We ran r2SCAN meta-GGA on Bi4 Cd1 Ga4 Se1 (#160) and found that its atomic volume is 31 Å3/atom.
When Pb4 S1 Se2 Te1 (#166) (ordered R3m structure with 40% unlike-atom pairs) is calculated with HSE06 hybrid DFT, the atomic volume is 30 Å3/atom.
We ran PET-OMat-S (machine-learned potential) on Au4 Bi8 Ni3 Pd1 (#164) and found that its atomic volume is 24 Å3/atom.
We ran r2SCAN meta-GGA on Ba1 In4 O8 Pb1 (#6) and found that its atomic volume is 19 Å3/atom.
We ran r2SCAN meta-GGA on Ge1 Si5 (#164) (ε_[0001] = -2%, uniaxial) and found that its atomic volume is 20 Å3/atom.
When Ag1 Ni4 Pd1 Sn8 (#12) (biaxially strained by -2% in the (001) plane) is calculated with r2SCAN+rVV10, the atomic volume is 19 Å3/atom.
We ran DFT (PBEsol) on In1 Mn2 Pd1 (#216) and found that its atomic volume is 15 Å3/atom.
We ran DFT (PBEsol) on F7 K3 Mg2 (#139) (biaxially strained by -1% in the (001) plane) and found that its atomic volume is 14 Å3/atom.
When Al1 Fe4 Si3 (#123) is calculated with r2SCAN meta-GGA, the atomic volume is 10 Å3/atom.
We ran PET-OMat-S (machine-learned potential) on O2 Sb1 Ti3 (#164) (P = 9 GPa) and found that its atomic volume is 12 Å3/atom.
We ran MACE-MPA-0 (machine-learned potential) on Au1 Mn3 N1 (#115) (biaxially strained by +1.5% in the (110) plane) (remark: doubtful) and found that its atomic volume is 13 Å3/atom.
We ran r2SCAN meta-GGA on Cs2LiVI6 (P-3m1) (+2% uniaxial strain along [0001]) and found that its atomic volume is 41 Å3/atom.
When Hf7AlC2N2 (Pmm2) is calculated with r2SCAN meta-GGA, the atomic volume is 15 Å3/atom.
We ran DFT (PBEsol) on Au4 Cu3 In1 (#139) and found that its atomic volume is 15 Å3/atom.
We ran MACE-MPA-0 (machine-learned potential) on Al2 Ba2 O1 P2 (#139) and found that its atomic volume is 26 Å3/atom.
When Ni1 Ta2 (#139) is calculated with PET-OMat-S (machine-learned potential), the atomic volume is 16 Å3/atom. When Ni1 Ta2 (I4/mcm) is measured, the volume is 15.55 Å³/atom (diffraction).